First-principles data

1. CdZn2S2Se (Imm2, no. 44), lattice parameters set to MgZn2S2Se values: GGA-PBEsol calculated smallest direct gap 1.243 eV
2. Nb2S5 (C2/m, no. 12): r²SCAN (remark: doubtful: it includes the strain energy of another functional's geometry) energy of formation -0.8 eV per atom
3. LaScNb2O8 (C2, no. 5): GGA-PBE calculated band gap 3.3 eV
4. PdPb2 (I4/mcm, no. 140), at a pressure of 1.5 GPa: GGA-PBEsol lattice constant a 6.838 Å, lattice constant c 5.779 Å, density 12.80 g/cm³, mean distance to the nearest neighbour 2.924 Å, shortest distance from Pb to its first shell of neighbours 2.941 Å, longest distance from Pb to its first shell of neighbours 3.643 Å [experiment: PdPb2 (I4/mcm) at ambient pressure: a = 6.863, c = 5.84 Å (powder XRD)]
5. ZnSe, biaxially strained by +1.5% in the (001) plane: GGA-PBE volume 24 Å³ per atom [experiment: unstrained ZnSe (F-43m): volume 22.55 Å³/atom (diffraction)]
6. GeSi3 (P2/m, no. 10): Tersoff (force field) (remark: without LO-TO splitting) top optical phonon 529 cm⁻¹ [experiment: Si0.75Ge0.25 (diamond-type random alloy, Fd-3m): highest zone-centre phonon 502 cm⁻¹ (film, 300 K, Raman scattering)]
7. CsCrP2Te7 (C2, no. 5), uniaxial [100] strain of +1%: GGA-PBE longest distance from Cr to its first shell of neighbours 2.758 Å, mean transverse strain -0.360 %
8. LiInHf2O6 (R3, no. 146): GGA-PBEsol volume 12 Å³ per atom
9. Ca2OsGaO6 (Fm-3m, no. 225): r²SCAN+D3(BJ) (remark: not the ground state) net moment 0.3 μB per atom
10. MgAg3 (I4/mmm): LDA density of states within about 0.2 eV of the Fermi level 0.275 states/eV per atom, mean Fermi velocity 12.80 10⁵ m/s
11. Sn4CuAu3 (P-3m1, no. 164), biaxially strained by +2% in the (0001) plane: GGA-PBE strain normal to the (0001) plane -1.138 %
12. NbSeTe (P-3m1): PBE+D3(BJ) lowest optical phonon at the zone centre (negative if imaginary) 23.27 cm⁻¹
13. Ti2O3 (R-3m, no. 166), at a pressure of 6 GPa: LDA calculated band gap 0.3 eV [experiment: Ti2O3 (corundum, R-3c) at ambient pressure: band gap 0.1 eV (approximate, low-temperature insulating phase)]
14. Ge2N2O (Cmc21, no. 36): PBE0@PBE calculated band gap 5.0 eV
15. GeHgTe2 (R-3m, no. 166): GGA-PBE lowest optical phonon at the zone centre (negative if imaginary) 52.93 cm⁻¹
16. PbSi (I-4m2, no. 119): GGA-PBE volume 25 Å³ per atom